Simulation summary

Q: What does PBEsol give for CoMnV<sub>2</sub>O<sub>7</sub> [C2, monoclinic] (under uniaxial strain of +3% in the [010] direction)?
A: The density of states N(E) averaged over approximately E<sub>F</sub> ± 0.4 eV is 0.503 states/eV per atom, the spin polarisation of the electronic states near the Fermi level is -49.17 %, the maximum local spin moment is 3.690 Bohr magnetons, the E<sub>strained</sub> − E<sub>unstrained</sub> is 2.019 meV atom⁻¹ and the uniaxial stress σ (positive in tension) is 2.009 GPa.

Task: estimate the SCAN result for PtPdGe2 [Pmn21] (at 7.5 GPa).
Answer: calculated band-gap energy 0.00 eV

Task: estimate the HSE06@PBE result for trigonal selenium [P3<sub>2</sub>21, trigonal].
Answer: calculated minimum direct energy gap 1.081 eV
Experiment gives it a smallest direct gap of 1.95 eV (at an unstated temperature).

Task: estimate the Tersoff (force field) result for hexagonal-diamond germanium (under uniaxial strain of +2.4% in the [11-20] direction) (remark: without LO-TO splitting).
Answer: top zone-centre optical mode 328 1/cm
As measured, unstrained Ge (4-layer polytype, P63/mmc) has a highest zone-centre phonon of 299 cm⁻¹ (powder, Raman).

Task: estimate the PBEsol result for wurtzite gallium arsenide [P6<sub>3</sub>mc, hexagonal].
Answer: bulk elastic modulus 69 GPa
In experiments on GaAs (cubic, F-43m), the bulk modulus is 75 GPa.

Task: estimate the r²SCAN result for double perovskite Ca<sub>2</sub>TiSiO<sub>6</sub> (under biaxial strain of +4.5% in the (001) plane) (remark: doubtful).
Answer: orientationally averaged effective hole mass (harmonic average) 1.149 m₀

Q: What does WC give for ScLuGa<sub>2</sub>O<sub>6</sub> [P-3m1, trigonal] (remark: doubtful: it includes the strain energy of another functional's geometry)?
A: The ΔH<sub>f</sub> is -2.83 eV atom⁻¹.

Q: What does PBE give for TiVCo2Si2 [Pmn21] (+0.75% biaxial strain in the (001) plane)?
A: The unit-cell edge length a is 3.649 Å, the b-axis length is 6.079 Å, the cell parameter along the c axis is 6.837 Å, the crystallographic density D<sub>x</sub> is 5.975 g cm⁻³, the mean NN distance is 2.366 Å and the smallest first-neighbour distance of vanadium is 2.557 Å.

Q: What does PET-OMat-S (machine-learned potential) give for Ni<sub>2</sub>NBr [P3m1, trigonal] (remark: without LO-TO splitting)?
A: The top zone-centre optical mode is 678 1/cm.

Task: estimate the PBE+D3(BJ) result for a two-dimensional structure of SnCuO<sub>2</sub> (in-plane uniaxial ε = +2.4%, ⊥ shortest lattice translation, other dimensions kept constant) (remark: doubtful).
Answer: density of states N(E) averaged over approximately E<sub>F</sub> ± 0.2 eV 0.242 states/eV per atom and E<sub>strained</sub> − E<sub>unstrained</sub> 4.719 meV atom⁻¹

Task: estimate the Stillinger-Weber (force field) result for Zn<sub>2</sub>SSe [P3m1, trigonal].
Answer: average volume per atom 21.3 Å³ per atom

Task: estimate the PBEsol result for cubic niobium nitride (in the HfN lattice).
Answer: stiffness matrix element C44 72.98 GPa, polycrystalline Poisson's ratio ν (Hill average) 0.303, v<sub>L</sub> (polycrystal) 6.959 km s⁻¹, shear sound speed (polycrystalline) 3.702 km s⁻¹ and θ<sub>D</sub> from the mean sound velocity 548.5 K
Measurements on unstrained NbN (Fm-3m) find a C44 of 117 GPa (295 K, neutron scattering), a Poisson's ratio of 0.26 (sound velocity) and a Debye temperature of 363 K (calorimetric, heat capacity). Measurements on unstrained NbN (hexagonal epsilon-NbN, P63/mmc) find a longitudinal speed of sound of 8.77 km/s (ceramic, 300 K, ultrasonic interferometry) and a transverse speed of sound of 4.91 km/s (ceramic, 300 K, ultrasonic interferometry).

Q: What does PET-OMat-S (machine-learned potential) give for TiMoN<sub>2</sub> [P6<sub>3</sub>/mmc, hexagonal] (under biaxial strain of -2% in the (0001) plane) (remark: without LO-TO splitting)?
A: The top zone-centre optical mode is 634 1/cm.

Q: What does AM05 give for Ag<sub>6</sub>ZnSn [Pmm2, orthorhombic]?
A: The density of states N(E) averaged over approximately E<sub>F</sub> ± 0.2 eV is 0.320 states/eV per atom.

Task: estimate the rigid-ion Morse (force field) result for Ba<sub>2</sub>TiSnO<sub>6</sub> [Pmm2, orthorhombic] (under uniaxial strain of -1.6% in the [001] direction) (remark: doubtful).
Answer: E<sub>strained</sub> − E<sub>unstrained</sub> 2.020 meV atom⁻¹ and uniaxial stress σ (positive in tension) -3.058 GPa

Q: What does PBEsol give for Ga5As4Sb [Imm2] (+1.5% biaxial strain in the (010) plane) (remark: doubtful)?
A: The E<sub>strained</sub> − E<sub>unstrained</sub> is 4.261 meV atom⁻¹.

Q: What does PBE give for GeSi<sub>5</sub>C<sub>6</sub> [P3m1, trigonal] ((0001) plane strained biaxially by -4.5%, remaining dimensions unchanged)?
A: The mean NN distance is 1.844 Å, the smallest first-neighbour distance of carbon is 1.838 Å and the longest C bond length in the first coordination shell is 1.968 Å.

Task: estimate the PBE result for TaGe [F-43m, cubic].
Answer: density of states N(E) averaged over approximately E<sub>F</sub> ± 0.2 eV 0.828 states/eV per atom and mean magnitude of the group velocity on the Fermi surface 3.788 10⁵ m/s

Q: What does TPSS give for AuInSn [P3m1, trigonal]?
A: The density of states N(E) averaged over approximately E<sub>F</sub> ± 0.2 eV is 0.416 states/eV per atom and the mean magnitude of the group velocity on the Fermi surface is 10.56 10⁵ m/s.

Q: What does PBEsol give for Mg<sub>2</sub>PI [P3m1, trigonal]?
A: The average volume per atom is 29.7 Å³ per atom.

Q: What does GW (G0W0 from PBE) give for Pb<sub>2</sub>AlNbO<sub>6</sub> [P4/mmm, tetragonal]?
A: The calculated band-gap energy is 2.23 eV.

Q: What does WC give for TiTaW<sub>6</sub> [Pmmm, orthorhombic] (under biaxial strain of +1.6% in the (001) plane)?
A: The calculated band-gap energy is 0.00 eV.

Q: What does MACE-MPA-0 (machine-learned potential) give for KOs<sub>2</sub>S<sub>6</sub> [Fd-3m, cubic]?
A: The ΔH<sub>f</sub> is -0.16 eV atom⁻¹.

Task: estimate the GFN1-xTB (tight binding) result for tetragonal platinum(II) sulfide (applied [110]–[001] shear of +5.4%) (remark: doubtful: it relaxed to a cell whose proportions differ from the given one's by over 8%; without LO-TO splitting).
Answer: top zone-centre optical mode 371 1/cm